Computed values

formula  space group  system  functional  remark  result  experimental value
InAl3Sb4  P3m1  -  DFT-HSE06  -  theoretical bandgap energy 1.2 eV  -
ScCoMnGe2  F222, No. 22  -  DFT-PBEsol  -  D(E) averaged from about 0.4 eV below to about 0.4 eV above E_F 0.813 states/eV per atom; electron spin polarization in an energy window around E_F -23.05 %; maximum phonon frequency at Γ (simulation cell) 331.7 cm⁻¹; maximum site-projected spin moment 2.349 Bohr magnetons  -
InAl2As3  I-4m2, No. 119  -  DFT-r2SCAN  -  lattice constant a 4.111 angstrom; lattice constant c 17.46 angstrom; theoretical density 4.430 g/cm3; average nearest-neighbor distance ⟨d_NN⟩ 2.493 angstrom  -
rock-salt scandium(III) nitride  -  (110) in-plane biaxial strain of +1.5%  PET-OMat-S (machine-learned potential)  without LO-TO splitting  top zone-centre optical mode 266 cm⁻¹  ScN (Fm-3m): highest zone-centre phonon 340.7 cm⁻¹ (film, spectroscopic ellipsometry)
RbLuRuH6  F-43m, No. 216  -  r2SCAN+D3(BJ)-ATM  -  theoretical bandgap energy 2.5 eV  -
LiMgP  F-43m  on the lattice of LiMgAs  DFT-HSE06  -  theoretical lowest direct band-gap energy E_dir 2.785 eV  -
Ti2Ru3PtAl2  P4/mmm, No. 123  -  DFT (LDA)  -  E_f -0.9 eV/atom  -
YScSi  P4/nmm, No. 129  -  vdW-DF-cx  -  theoretical bandgap energy 0.0 eV  -
Na3HF2  Immm  -0.8% uniaxial strain along [001]  DFT-r2SCAN  -  lattice constant a 3.298 angstrom; unit-cell parameter b 4.647 angstrom; lattice constant c 9.790 angstrom; theoretical density 2.390 g/cm3; average nearest-neighbor distance ⟨d_NN⟩ 2.303 angstrom; minimum first-shell distance around H 2.324 angstrom  -
Sr2ZnTe2F2  P-4m2  +3.6% biaxial strain in the (100) plane, other dimensions held  TM  doubtful: the cell may not be fully relaxed  strain-induced change in total energy 21.43 meV atom⁻¹  -
Mg2Cu3Si  R-3m, No. 166  -  HISS  -  theoretical bandgap energy 0.0 eV  -
Zr6PdSi2  P-62m, No. 189  -  rev-vdW-DF2  -  D(E) averaged from about 0.2 eV below to about 0.2 eV above E_F 1.025 states/eV per atom  -